| crystal | symmetry | system | functional | result | experiment |
|---|---|---|---|---|---|
| Ga5AlN6 | P31m | -2% uniaxial strain along [11-20] | PET-OMat-S (machine-learned potential) | strain-induced change in total energy 4.199 meV/atom; stress along the uniaxial loading direction (positive for tension) -5.851 GPa | - |
| rhombohedral RuCoNi$_2$Si$_8$ | R3m, No. 160 | P = 6 GPa | PET-OMat-S (machine-learned potential) | average volume per atom 13 Å³ per atom | - |
| triclinic NaMnO$_2$ | P$\bar{1}$, No. 2 | -0.5% [001] uniaxial strain | PET-OMat-S (machine-learned potential) | average volume per atom 11 Å³ per atom | unstrained NaMnO2 (C2/m): volume = 10.70 Å³/atom (diffraction) |
| hexagonal ordered W$_{0.5}$Mo$_{0.5}$SSe | P$\bar{6}$m2, No. 187 | (0001) plane strained biaxially by -1.5% | PBE+D3(BJ) | ε(0) 13 | - |